crystal; symmetry; case; functional; remark; result; lab value
Ca2CdO3; P-3m1; Cl substituting for O (next to 3 Ca and 3 Cd), 1 in 12; DFT (PBEsol); doubtful: the moment doesn't fit the electron count, so bands are partly filled on this k-mesh; "computed widest gap near the Fermi level 1.862 eV; computed gap between filled and empty levels 0.000 eV"; -
Zn3CuO4; Pm-3m; -; RPA@r2SCAN; doubtful: it includes the strain energy of another functional's geometry; energy of formation -1.36 eV/atom; -
intermetallic Sc3PdAg2; P4/mmm; neutral antisite Pd on the Sc sublattice (14-fold site), 24-atom cell, μi = μi(pure element); PET-MAD-S 1.6 (machine-learned potential); -; defect formation energy 0.21 eV; -
lithium cadmium germanide (Li2CdGe); Fm-3m; (110)-oriented surface, film 4.5 angstroms in thickness; DFT (PBEsol); doubtful; work function 3.49 eV; -
InSe; Pmmn; Cd substituting for In (6-fold site), 1 in 12; DFT-LDA; -; density of states within about 0.4 eV of the Fermi level 0.152 states/eV per atom; -
chromium gallium carbide (Cr2GaC); R-3m; neutral Cr vacancy, 28-atom cell, μi = μi(pure element); DFT (r2SCAN); doubtful: it includes the strain energy of another functional's geometry; defect formation energy 0.64 eV; -
intermetallic LaScZn2 (110) surface; P4/mmm; film 4.9 angstroms in thickness; AM05; doubtful: it includes the strain energy of another functional's geometry; surface energy 1.29 J/m2; -
wolframite InNbO4; -; -; hybrid DFT (HSE06); -; "computed widest gap near the Fermi level 4.867 eV; computed gap between filled and empty levels 4.867 eV"; -
Sr2BeP2; Cmc21; neutral Li interstitial, 30-atom cell; DFT (PBEsol); -; computed gap between filled and empty levels 0.000 eV; -
intermetallic CoPd2 (100) surface; C2/m; film 14.5 angstroms in thickness; DFT (PBEsol); -; "density of states within about 0.2 eV of the Fermi level 0.991 states/eV per atom; spin polarisation near the Fermi level -69.06 %; largest spin moment on one atom 2.107 μB"; -
Cu2SiSe3; Cc; -; OFR2; -; computed band gap 0.48 eV; -
rhombohedral BiAlO3; R3c; -; hybrid DFT (HSE06); -; "lattice constant a 5.365 Å; lattice constant c 13.36 Å; density 8.496 g/cm³; mean distance to the nearest neighbour 1.947 Å; mean distance from Al to its 6 nearest neighbours 1.925 Å"; a = 5.375, c = 13.391 Å (powder), density 8.201 g/cm³ (perovskite, from unit-cell volume)
lithium lanthanum germanide (LiLaGe2); Pnma; (001)-oriented surface, film 5.4 angstroms in thickness; r2SCAN+SOC; doubtful: it includes the strain energy of another functional's geometry; surface energy 0.96 J/m2; -
CaRu2BSnSi; P4mm; -; hybrid DFT (HSE06); -; "density of states within about 0.4 eV of the Fermi level 0.182 states/eV per atom; energy of mixing from CaRu2BSi2 and CaRu2BSn2 in the P4/mmm structure -36.70 meV/atom"; -
silver aluminum fluoride (Ag2AlF5); Immm; (100)-oriented surface, film 9.2 angstroms in thickness; DFT (r2SCAN); -; ionization energy 6.31 eV; -
intermetallic SrAu4ZnIn; -; (100)-oriented slab, ~7 Å thick; HISS; -; computed band gap 0.00 eV; -